1. Y2S3 (space group C2/m): WC (remark: doubtful: it includes the strain energy of another functional's geometry) formation enthalpy -2.14 eV per atom; vs expt.: Y2S3 (P21/m): formation enthalpy = -1180 kJ/mol (298 K)
2. Al1 Ga1 (space group No. 187), lattice fixed to that of MgGa: vdW-DF3-opt1 D(E) averaged from about 0.2 eV below to about 0.2 eV above EF 0.440 states/eV per atom, mean Fermi speed 14.31 10⁵ m/s
3. CdZn3Se4 (space group R3m), +1.2% biaxial strain in the (11-20) plane: r2SCAN-L theoretical direct gap Eg,dir 1.009 eV; vs expt.: CdZn3Se4 (alloy, F-43m): band gap = 2.46 eV (film, 15 K, photoluminescence)
4. Mn1 Ni4 (space group No. 87): r2SCAN atomic volume 11.1 Å³/atom
5. Mg1 S3 Zn2 (space group No. 156), under 0.5 GPa: r2SCAN mean phonon thermal conductivity κph at a temperature of 300 K 17.53 W/m·K, κph(300 K) perpendicular to the c axis 18.96 W/m·K, phonon thermal conductivity along the c-axis at 300 K 14.68 W/m·K, average lattice thermal conductivity of the isotopically pure crystal at 300 K 18.29 W/m·K
6. CoSn2 (cobalt distannide) (space group No. 140), +2.4% [100] uniaxial strain, lateral dimensions fixed: r2SCAN (remark: without LO-TO splitting) ω_max(Γ) 216 1/cm
7. C2 Sb1 Te1 Zr4 (space group No. 187): MS2 D(E) averaged from about 0.2 eV below to about 0.2 eV above EF 0.381 states/eV per atom
8. Bi1 La1 Na2 Se4 (space group No. 10): r2SCAN+SOC atomic volume 27.8 Å³/atom
9. Ba3 Nb2 O9 Sr1 (space group No. 164), +3% axial strain in the [11-20] direction: r2SCAN atomic volume 15.8 Å³/atom; vs expt.: unstrained Ba3 Nb2 O9 Sr1 (P63/mmc): volume = 16.33 Å³/atom (diffraction)
10. Ag4 S7 Te1 (space group No. 1), +1.2% biaxial strain parallel to (001): r2SCAN minimum optical phonon frequency ω_min at the Γ point (imaginary modes negative) 24.58 1/cm, mean clamped-ion dielectric constant 7.259, static refractive index n(0) averaged over directions 2.694
11. Cs1 Rb1 Se1 (space group No. 216): SevenNet-0 (machine-learned potential) G_Hill 4.89 GPa, Young's modulus E in the Hill approximation 13.04 GPa, elastic stiffness constant C11 21.87 GPa, elastic stiffness constant C12 8.57 GPa, elastic stiffness constant C44 3.97 GPa, Poisson's ratio (Voigt–Reuss–Hill average) 0.333
12. wurtzite-derived Zn2PN3, -2% biaxial strain parallel to (010): PBEsol energy relative to the unstrained structure 9.514 meV atom⁻¹, average of the two in-plane principal stresses (tension taken as positive) -7.414 GPa